MoS2 (R-3m, no. 166), with the lattice vectors of HfS2 by r²SCAN+rVV10 -> magnetic moment 0.67 μB per atom
ordered Mg0.4Cd0.6Te (R-3m, no. 166) by optB88-vdW -> volume 27.8 Å³ per atom
NbCu3 (P63/mmc, no. 194) by BLYP -> density of states within about 0.2 eV of the Fermi level 0.972 states/eV per atom
Al4NP2Sb (P3m1, no. 156) by DFT (r2SCAN) -> formation energy -0.46 eV per atom
LaNi2Ge (R-3m) by DFT-PBEsol -> volume 17.5 Å³ per atom
Er2O2S (P-3m1, no. 164) by SevenNet-0 (machine-learned potential) -> volume 16.1 Å³ per atom
MgZn2S3 (Pmn21) by DFT (r2SCAN) -> lattice constant a 3.869 Å, lattice constant b 11.67 Å, lattice constant c 5.465 Å, density 3.382 g/cm³, mean distance to the nearest neighbour 2.351 Å
Cd2HgZnS4 (R3m), +2% uniaxial strain along [1-100] by vdW-DF-C09 -> volume 24.0 Å³ per atom
Sn5Pb3O12 (P1, no. 1) by DFT-PBEsol -> formation energy -1.26 eV per atom
zinc-blende BeS, under biaxial strain of +2% in the (111) plane, other dimensions fixed by DFT (r2SCAN) -> mean distance to the nearest neighbour 2.119 Å, shortest distance from Be to its first shell of neighbours 2.119 Å, longest distance from Be to its first shell of neighbours 2.145 Å
SnSiGe4N8 (Pm, no. 6) by DFT-PBEsol -> static dielectric constant 11.7
Hf2TaSn (Cmcm) by r²SCAN+SOC -> density of states within about 0.2 eV of the Fermi level 0.703 states/eV per atom
RuPt4 (I4/m, no. 87) by SevenNet-l3i5 (machine-learned potential) -> volume 15.2 Å³ per atom
ScIn2YN4 (C2/m, no. 12) by mBJ (remark: doubtful) -> electron effective mass 0.79 electron masses
CaLaGaSi (Amm2) by DFT-PBEsol -> Poisson's ratio (Hill average) 0.242, longitudinal speed of sound in a polycrystal 4.779 km/s, transverse speed of sound in a polycrystal 2.787 km/s, elastic Debye temperature 314.5 K
B2CTe (I-42d) by DFT-PBEsol -> elastic constant C44 175.5 GPa, Poisson's ratio (Hill average) 0.177, longitudinal speed of sound in a polycrystal 7.897 km/s, transverse speed of sound in a polycrystal 4.945 km/s, elastic Debye temperature 721.2 K
SrMg5As4 (P-3m1, no. 164) by r²SCAN+rVV10 (remark: doubtful: it includes the strain energy of another functional's geometry) -> formation energy -0.95 eV per atom
TiMo5 (C2/m, no. 12) by DFT (r2SCAN) -> volume 15.6 Å³ per atom
HfNbTa2Ge2 (Cmcm, no. 63) by optB88-vdW -> formation energy -0.38 eV per atom
K2CdSnBi2 (P3m1) by DFT-PBEsol (remark: without LO-TO splitting) -> highest zone-center phonon 148 cm⁻¹
ordered Sr0.5Ca0.5I2 (P2/m, no. 10), -1% isotropic strain within the (100) plane by rev-vdW-DF2 -> lowest optical phonon at the zone centre (negative if imaginary) 36.29 cm⁻¹
In2GaAlP4 (Amm2, no. 38) by hybrid DFT (HSE06) -> calculated smallest direct gap 1.977 eV
CsAgPtF6 (P312, no. 149) by DFT (r2SCAN) -> lowest optical phonon at the zone centre (negative if imaginary) 18.29 cm⁻¹, mean electronic relative permittivity 2.272, long-wavelength refractive index (mean over directions) 1.507, birefringence (extraordinary less ordinary index) -0.102
AlBP2 (P-4m2, no. 115), under biaxial strain of +1% in the (001) plane, other dimensions fixed by DFT-PBEsol -> energy relative to the unstrained cell 2.388 meV/atom, mean in-plane stress, positive in tension 2.455 GPa
NiAs-type AlAs by sX-LDA (remark: doubtful: it includes the strain energy of another functional's geometry) -> energy relative to the zinc blende structure 291.3 meV/atom
TaNi6Zn (P-6m2) by r²SCAN+rVV10 -> calculated band gap 0.00 eV
inverse Heusler Fe2CoGe by AM05 -> magnetic moment 1.24 μB per atom; vs observed: saturation moment per atom = 1.25 μB (polycrystal, 5 K, SQUID magnetometry at 5 T)
Cd2MgHg2ZnS6 (Cm) by DFT-PBEsol -> hole mass (harmonic mean over directions) 0.317 m_e, shear modulus (Hill average) 18.46 GPa, Young's modulus (Hill average) 50.38 GPa, highest zone-centre vibration of the computed cell 351.6 cm⁻¹, energy of mixing from Cd2Hg3ZnS6 and Cd2Mg3ZnS6 in the Cm structure 0.642 meV/atom, Poisson's ratio (Hill average) 0.364
YNiAuZn (R3m, no. 160) by hybrid DFT (HSE06) -> formation energy -0.50 eV per atom
Ti2RuAl5 (Cmmm) by hybrid DFT (HSE06) -> calculated band gap 0.00 eV
Na3TaSSe3 (R3m, no. 160), with the lattice vectors of Ag3TaSSe3 by DFT-PBEsol -> lowest optical phonon at the zone centre (negative if imaginary) -91.72 cm⁻¹, mean electronic relative permittivity 3.517, long-wavelength refractive index (mean over directions) 1.875, birefringence (extraordinary less ordinary index) -0.055
YAgNiGe2 (I-4m2) by WC (remark: doubtful: it includes the strain energy of another functional's geometry) -> formation energy -0.48 eV per atom